First-principles data

| Compound | Space group | System | Functional | Calculated band gap [eV] | observed |
|---|---|---|---|---|---|
| In4GaB2P7 | Imm2 | +3% biaxial strain in the (010) plane | DFT-HSE06 | 1.1 | - |
| KLaF4 | P4/mmm | - | DD-r2SCANH | 12.0 | - |
| Ga5Ru2Sr | Immm | +4.5% shear strain between [010] and [100] | HISS | 0.0 | - |
| VNb2Se4Te2 | P3m1 | - | DFT (LDA) | 0.0 | - |
| ordered Sn2BTe0.5Se0.5 | P-6m2 | - | HSE12 | 0.0 | - |
| titanium diselenide | P63mc | at 1 GPa | HSE06+D3(BJ) | 0.0 | TiSe2 (1T, normal state (1x1x1), P-3m1) at ambient pressure: band gap = 0.08 eV (300 K, ARPES) |
| ordered Mg0.4Cd0.6S0.6Se0.4 | Imm2 | +1% uniaxial strain along [001], other dimensions held | DFT-r2SCAN | 1.8 | - |
| bismuth niobate | C2/c | +1.5% biaxial strain in the (010) plane | DFT-HSE06 | 3.9 | unstrained BiNbO4 (phase not stated): band gap = 3.5 eV |